Computed values

According to r²SCAN+rVV10, CsLiSn2O3 (R-3c) has a V/N of 22 A^3/atom.

At the r²SCAN+rVV10, averaged at 300 K level, InBr (Cmcm) shows a mean hole effective mass m_h* of 0.30 m_0.

At the r2SCAN meta-GGA level, defect chalcopyrite ZnGa2Te4 (I-4) shows a density of 5.51 g cm⁻³ and an E_coh per atom of 2.79 eV atom⁻¹. In the lab, it shows a density of 5.67 g/cm³ (defect chalcopyrite, structure uncertain).

According to r2SCAN meta-GGA, Na5BrCl4 (R-3m) has a density of 2.45 g cm⁻³, an energy relative to competing phases of 4 meV/atom and an E_coh per atom of 3.23 eV atom⁻¹.

According to r2SCAN meta-GGA, RbAt (Fm-3m) has an electronic contribution to the dielectric constant of 2.98.

According to r²SCAN+rVV10, SrSn2GeSe4 (Cmmm) has a net spin moment of 0.0 μB/atom.

At the a learned potential, on slabs that it relaxed and DFT didn't level, Mg3In (I4/mmm) shows a mean surface energy γ of the equilibrium morphology (slabs relaxed by ML force field, not by DFT) of 0.67 J m-2, a relative area of the predominant {hkl} family on the equilibrium crystal shape (ECS), from MLIP-optimized slabs without DFT reoptimization of 83 %, a flatness of the equilibrium crystal shape from slabs relaxed with a machine-learning potential rather than DFT of 1.03, an equilibrium morphology elongation (slabs optimised with an ML potential, not with DFT) of 1 and an equilibrium morphology sphericity (slabs optimised by ML potential, not by DFT) of 0.90.

At the r2SCAN meta-GGA level, Ni3PbBiS2 (R-3m) shows a theoretical E_gap of 0.0 eV.

According to r2SCAN meta-GGA, Cu2MgSiS4 (Pmn21) has a V/N of 19 A^3/atom. Experimentally, it has a volume of 18.83 Å³/atom (293 K, diffraction).

At the r²SCAN+rVV10 level, HgCdGeTe4 (I-4) shows a static relative permittivity of 16.

According to r2SCAN meta-GGA, SeO2 (Pmc21) has a V/N of 17 A^3/atom. Measurements on SeO2 (P42/mbc) find a volume of 14.58 Å³/atom (139 K, diffraction).

At the isotropic Eliashberg theory in PBEsol level, CuSe (F-43m) shows a superconducting transition temperature from isotropic Eliashberg theory of 1.5 K.

At the r²SCAN+rVV10 level, CdPo (F-43m) shows a plasmonic quality factor −ε_1/ε_2 at 633 nm of 0.00, a R(633 nm) of 34 %, a luminous transmittance in daylight (10 nm film) of 39 % and a difference in %R between polarizations (λ = 633 nm) of 0 points.

At the r2SCAN meta-GGA level, CaGeO3 perovskite (Pnma) shows an electron effective mass m* of 0.51 m_0.

According to r²SCAN+rVV10, TlSe-type TlInSe2 has a lowest optic-mode frequency ω_opt,min of 21 cm⁻¹ and a wavenumber of the highest vibrational mode at the Brillouin zone center with TO–LO splitting of 235 cm⁻¹.

At the HSE06 with spin-orbit coupling level, SrZnBiSb (I4/mmm) shows a bandgap calculated using HSE06 with SOC of 0.00 eV.